Computed values

Q: What does r2SCAN give for CsRbSrS2O8 [R3m]?
A: The V/N is 16 A^3/atom.

Task: estimate the rev-vdW-DF2 result for Pb4CdSe2Te3 [R3m].
Answer: V/N 31 A^3/atom

Task: estimate the PET-OMat-S (machine-learned potential) result for B2AsSb [P-4m2] ([001] axis strained uniaxially by -2.25%).
Answer: V/N 16 A^3/atom

Task: estimate the OFR2 result for Na2RuBr6 [Fm-3m].
Answer: V/N 28 A^3/atom

Task: estimate the r2SCAN result for SrZnO2 (strontium zinc oxide) [R-3m] (under biaxial strain of -2.4% in the (0001) plane).
Answer: V/N 18 A^3/atom
In the lab, unstrained SrZnO2 (Pnma) shows a volume of 13.90 Å³/atom (diffraction).

Q: What does LDA give for CdHg2MnS4 [Cm] (remark: not the ground state)?
A: The V/N is 23 A^3/atom.

Q: What does BEEF-vdW give for Ca2LaNbO6 [I4/m]?
A: The V/N is 15 A^3/atom.

Q: What does r2SCAN+D3(BJ)-ATM+SOC give for CaMgAgAuZn [C222_1]?
A: The V/N is 21 A^3/atom.